We ran PBEsol on CoCu2Sn (#99) and found that its net magnetic moment μ is 0.18 μB/atom.

When Li2CoOF3 (#12) is calculated with PBE+U, the maximum local spin moment is 3.030 μ_B.

When SnSi4C5 (#156) is calculated with LDA (remark: without LO-TO splitting), the highest Γ-point phonon frequency is 931 cm⁻¹.

We ran PET-OMat-S (machine-learned potential) on a two-dimensional crystal of molybdenum diselenide and found that its average in-plane Young's modulus of the sheet is 91.83 N/m.

When In4NPAs2 (#111) (at 0.5 GPa) is calculated with PBEsol, the volume is 23.6 A^3/atom.

We ran PET-OMat-S (machine-learned potential) on Ta3Mo3Ga2C4 (#156) and found that its VRH shear modulus G is 118.8 GPa, its Young's modulus (Voigt–Reuss–Hill average) is 300.2 GPa, its single-crystal elastic constant C11 is 355.4 GPa, its single-crystal elastic constant C12 is 119.8 GPa, its single-crystal elastic constant C13 is 157.8 GPa and its single-crystal elastic constant C33 is 318.9 GPa.

When cubic ZrO2 (Fm-3m) is calculated with PBE0@PBE, the calculated Eg^dir is 6.331 eV. As measured, ZrO2 (monoclinic, P21/c) has a smallest direct gap of 5.3 eV (electron energy loss spectroscopy).

We ran PET-MAD-S 1.6+D3(BJ) (machine-learned potential) on Mo4S3Se3Te2 (#6) (-3% biaxial strain in the (001) plane, other dimensions held) and found that its E(ε) − E(0) is 23.32 meV per atom and its ⟨σ∥⟩ (tension positive) is -6.504 GPa.

When Ga2PAs (#156) (+3% biaxial strain in the (0001) plane) is calculated with PET-OMAD-S (machine-learned potential), the E(ε) − E(0) is 18.74 meV per atom and the ⟨σ∥⟩ (tension positive) is 4.466 GPa.

When In4SiGe3O14 (#166) (-1% uniaxial strain along [1-100]) is calculated with PET-OMat-S (machine-learned potential), the E(ε) − E(0) is 0.615 meV per atom and the uniaxial stress (+ tensile, − compressive) is -1.881 GPa.

When Sn2Ge5Si (#160) is calculated with PET-OMAD-S (machine-learned potential), the volume is 25.2 A^3/atom.

When Fe7Co (P2/m) (-3% uniaxial strain along [010]) is calculated with PBEsol, the volume is 10.8 A^3/atom.

We ran MACE-MPA-0 (machine-learned potential) on Ta3CN2 (Imm2) (+1% biaxial strain in the (001) plane) and found that its volume is 11.7 A^3/atom.

We ran PBEsol on FeRu (#129) (+3% biaxial strain in the (001) plane, other dimensions held) and found that its ⟨dNN⟩ is 2.540 Å, its shortest Fe–neighbor distance in the first coordination shell is 2.454 Å and its longest Fe–neighbour distance in the first coordination sphere is 3.116 Å.

When a two-dimensional crystal of CoC2N2S2 (+1.5% uniaxial strain in its plane, at right angles to a shortest lattice vector) is calculated with HSE03, the maximum local spin moment is 0.908 μ_B.

When Co2PtNi9 (#123) is calculated with EAM (force field) (remark: without LO-TO splitting), the highest Γ-point phonon frequency is 312 cm⁻¹.

When Fe2Pt3Ni3 (#47) is calculated with PET-OMat-S (machine-learned potential), the compression modulus is 127 GPa.

We ran PET-OMAD-S (machine-learned potential) on InGa3As4 (#156) and found that its volume is 24.1 A^3/atom.

When Heusler Ni2VSn (#225) is calculated with PBEsol, the calculated band gap Eg is 0.00 eV.

We ran rev-vdW-DF2 on simple cubic Bi (Pm-3m) and found that its volume is 34.6 A^3/atom. In experiments on Bi (R-3m), the volume is 34.99 Å³/atom (4 K, diffraction).

When TaNb3C4 (#65) is calculated with PBE, the volume is 11.3 A^3/atom.

When MgCu4O5 (#119) is calculated with PBEsol, the volume is 11.2 A^3/atom.

We ran PET-OMAD-S (machine-learned potential) on TaNbC2 (P-6m2) and found that its compression modulus is 300 GPa.

We ran WC on D03 Fe3Ga (remark: doubtful: it includes the strain energy of another functional's geometry) and found that its formation energy is -0.10 eV atom⁻¹.

When NiCu2Ag (#123) (on the lattice of NiCu2Zn) is calculated with WC, the electronic density of states near the Fermi level (within about 0.2 eV) is 0.490 states/eV per atom and the maximum local spin moment is 0.000 μ_B.

When Sn3CGe2 (#119) (+3% uniaxial strain along [110]) is calculated with PBEsol, the unit-cell edge length a is 4.090 Å, the c is 17.24 Å, the ρ is 5.915 g cm⁻³, the ⟨dNN⟩ is 2.460 Å, the shortest Ge–neighbor distance in the first coordination shell is 2.592 Å and the longest Ge–neighbour distance in the first coordination sphere is 2.600 Å.

We ran HSEsol on GaIn2BN4 (Pm) and found that its calculated Eg^dir is 1.789 eV.

When CoAgZn2 (#123) (+1% biaxial strain in the (001) plane) is calculated with PBEsol (remark: doubtful), the electronic density of states near the Fermi level (within about 0.2 eV) is 0.473 states/eV per atom.

When indium(III) oxide (#12) is calculated with r²SCAN+D4, the conduction-band effective mass is 0.19 m_0. In experiments on In2O3 (cubic, Ia-3), the electron mass is 0.3 m_e.

We ran PET-OMat-S (machine-learned potential) on La4Ga2N5 (#12) (remark: without LO-TO splitting) and found that its highest Γ-point phonon frequency is 672 cm⁻¹.

We ran RPBE on a sheet of Zn2PBr (remark: doubtful) and found that its ionization potential (IP) is 4.24 eV.

We ran PBE on InGa3N4 (#156) (-0.5% biaxial strain in the (0001) plane) and found that its volume is 12.7 A^3/atom.